Computed values

DFT (PBE) predicts that aluminium chloride (C2/m) (under biaxial strain of +1.5% in the (001) plane, other dimensions fixed) has a theoretical min. direct gap of 5.218 eV.
DFT (LDA) gives tetragonal SiS2 (I-42d) a frequency of the lowest Γ-point optical mode (negative values denote imaginary frequencies) of 118.7 cm-1 and an average high-frequency dielectric constant of 5.794.
DFT (PBE) predicts that Zn₂ZrTiO₆ (R3) has a calculated density of 5.348 g/cm3, a mean nearest-neighbor separation of 1.981 Å, a length of lattice vector a of 5.278 Å, a cell length c of 14.12 Å and a ⟨d⟩ from the Zn site to its 6 NNs of 2.179 Å.
DFT (PBEsol) predicts that Al₂GeSiO₇ (Cm) has a ⟨d⟩ from the Al site to its 6 NNs of 2.052 Å.
rigid-ion Morse (force field) predicts that Mg3ZnO4 (Pm-3m) has an average volume per atom of 9 Å³/atom.
DFT (PBEsol) gives TiPdGe (P6̄2m) a length of lattice vector a of 6.554 Å, a cell length c of 3.689 Å, a calculated density of 8.238 g/cm3, a mean nearest-neighbor separation of 2.550 Å, a minimum first-shell distance around Pd of 2.466 Å and a d_max from Pd to its first coordination shell of 2.505 Å. In the lab, it shows a = 6.603, c = 3.7 Å (X-ray diffraction).
HSE06@PBE predicts that an atomically thin sheet of gallium telluride (biaxially strained in plane by -0.75%) has an electron affinity of 3.6 eV.
DFT (PBEsol) gives Ruddlesden-Popper Sr₃Mn₂O₇ a calculated density of 5.629 g/cm3, a mean nearest-neighbor separation of 2.061 Å, a length of lattice vector a of 3.789 Å, a cell length c of 19.92 Å and a ⟨d⟩ from the Mn site to its 6 NNs of 1.900 Å.